DFT results

rhombohedral Hf3Si3N8 in R3, #146 by mBJ => electron effective mass 0.96 electron masses
YTaBr7F in P1 by optB88-vdW (remark: doubtful) => electron effective mass 2.66 electron masses
rhombohedral LiInPI in R3m, #160, under 2 GPa pressure by GLLB-SC => electron effective mass 0.40 electron masses
cubic Sb2O3 by LDA => electron effective mass 0.77 electron masses
orthorhombic ordered Mg0.5Zn0.5O in Pmn21, #31, ε_biax = +2% in the (001) plane by PBE+D3(BJ) => electron effective mass 0.28 electron masses
spinel Na2WO4 by LDA => electron effective mass 0.53 electron masses
orthorhombic ordered Ba0.5Sr0.5ZrO3 in Amm2, #38, ε_biax = +2.4% in the (100) plane by PBE => electron effective mass 0.69 electron masses
tetragonal Lu2NbVO8 in I-4, #82 by PBE (remark: doubtful) => electron effective mass 2.87 electron masses
rhombohedral GaP in R-3m, #166 by PBEsol => electron effective mass 0.26 electron masses; vs lab value: GaP (F-43m): electron mass 0.25 m_e (n-type, cyclotron mass, B along [100], pulsed-field cyclotron resonance)
rhombohedral ordered Cd0.25Zn0.75S0.25Se0.75 in R3m, #160, +2% [1-100] uniaxial strain by revTPSS => electron effective mass 0.11 electron masses
tetragonal SnZnO2 in P4/nmm, #129 by PBEsol+D3(BJ) => electron effective mass 0.37 electron masses
orthorhombic SiCO4 in C2221, #20, under 15 GPa pressure by LDA => electron effective mass 1.24 electron masses
B3NAs2 in Imm2 by WC (remark: doubtful: the gap is so narrow that the bands may be inverted) => electron effective mass 0.41 electron masses
rhombohedral PbZn3S4 in R3m, #160 by PBEsol => electron effective mass 0.63 electron masses
defect chalcopyrite CdGa2Se4 in I-4, #82, +4.5% equibiaxial strain in (001), other strain components zero by r2SCAN => electron effective mass 0.16 electron masses; vs lab value: unstrained CdGa2Se4 (I-4): electron mass 0.14 m_e (single crystal, 13 K, analysis of measured exciton spectra)
trigonal HfGe2SiO8 in P3m1, #156 by PBEsol => electron effective mass 0.53 electron masses
K2NaGaAs2 in Ibam by PBEsol => electron effective mass 0.12 electron masses
Zr3S2Se4 in P-3m1 by r²SCAN+D3(BJ) => electron effective mass 0.54 electron masses
wurtzite AlP in P63mc, #186 by LDA => electron effective mass 0.31 electron masses
monoclinic ZnSnO3 in C2/m, #12 by PBEsol => electron effective mass 0.17 electron masses
CaCdAsBr in Pmm2, at 1 GPa by LDA => electron effective mass 0.24 electron masses
In2Ga2AlSb5 in C2221 by r2SCAN => electron effective mass 0.03 electron masses
trigonal S in P3221, #154, under 3 GPa pressure by PBE+D3(BJ) => electron effective mass 0.94 electron masses
rhombohedral SrSnNCl in R3m, #160 by PBEsol => electron effective mass 0.31 electron masses